Simulation summary

PBE+D3(BJ) gives a freestanding sheet of ordered CuS0.5Te0.5 (space group P4mm) (1 layer thick) a formation enthalpy of 0.1 eV per atom.

DFT (PBEsol) predicts that ordered HfTa0.75Nb0.25Re (space group P2/m) has a mean Nb–neighbor distance (6 nearest neighbors) of 2.691 Å and a mean Ta–neighbor distance (6 nearest neighbors) of 2.691 Å.

AM05 gives a (111)-oriented surface of PdAl2 intermetallic (space group Fm-3m) (10.3 Å thick film) (remark: doubtful) an average DOS within approximately ±0.2 eV of the Fermi level of 0.474 states/eV per atom.

DFT (PBEsol) predicts that NaLiH2 (space group P4/mmm) has a directionally averaged hole effective mass (harmonic mean) of 0.666 m0, a highest Gamma-point phonon wavenumber of the calculated cell of 1012 cm^-1 and an E_mix (ref. NaH and LiH, both Fm-3m) of 60.70 meV atom⁻¹.

DFT (PBEsol) gives a (010)-oriented surface of HfNiGeSi (space group P2_1/m) (5.5 Å thick film) a mean NN distance of 2.378 Å, a slab thickness between the outermost nuclei of 3.671 Å and a minimum nearest-neighbour distance of 2.236 Å.

PW91 predicts that a (010)-oriented surface of Zr4CN (space group Cmmm) (15.3 Å thick film) has an electron work function of 3.2 eV.

DFT (PBE) gives the (001) surface of tetragonal scheelite BiVO4 (space group I41/a) (8.7 Å film) (remark: doubtful: it includes the strain energy of another functional's geometry) an E_surf of 0.4 J m⁻².

DFT (PBE) gives a (010)-oriented surface of CoAuSi2 (cobalt gold silicide) (space group Pmn2_1) (11.0 Å thick film) a mean NN distance of 2.342 Å, a slab thickness between the outermost nuclei of 9.522 Å and a minimum nearest-neighbour distance of 2.233 Å.

HSE06@PBE gives a (010)-oriented surface of Sr3As4 (strontium arsenide) (space group Fdd2) (4.4 Å thick film) a calculated lowest direct bandgap of 1.761 eV.

PBEsol+D3(BJ) gives the point defect C_N (next to 2 Al and 2 Ga) in GaAl2N3 (gallium aluminum nitride) (space group Cmc2_1) (substitution level 1/18) a net μ_spin per cell of 1 μ_B and a largest local spin magnetic moment μ_spin of 0.171 μ_B.

DFT (r2SCAN) predicts that the point defect Ba_La (next to 2 C) in La6In2CO (space group P4/mmm) (8.33% Ba-doped) has an average DOS within approximately ±0.4 eV of the Fermi level of 0.559 states/eV per atom.

Measurements on the (110) surface of ZnS (F-43m) find an ionisation energy of 7.5 eV ((110) face, photoemission). PBEsol+D3 gives a (110)-oriented surface of cubic zinc sulphide (3.8 Å thick film) a VBM depth below vacuum of 6.1 eV.

DFT (PBE) predicts that a (100)-oriented surface of PNbS4 (space group I-4) (14.1 Å thick film) (remark: doubtful: the cells may differ in a second way, such as a distortion that only some of them made, so their differences needn't come from the stated change) has an electron work function of 5.6 eV.

DFT (PBEsol) gives MgLu2S4 (magnesium lutetium sulfide) (space group I4_1/amd) a lattice parameter a of 7.681 Å and a unit-cell edge length c of 10.85 Å.

PET-OMAD-S (machine-learned potential) predicts that SnPb3 intermetallic (space group P3m1) has a compression modulus of 31 GPa.

revTPSS gives the (11-20) surface of InAlSb2 (space group R3m) (9.1 Å film) an electron affinity χ of 3.9 eV.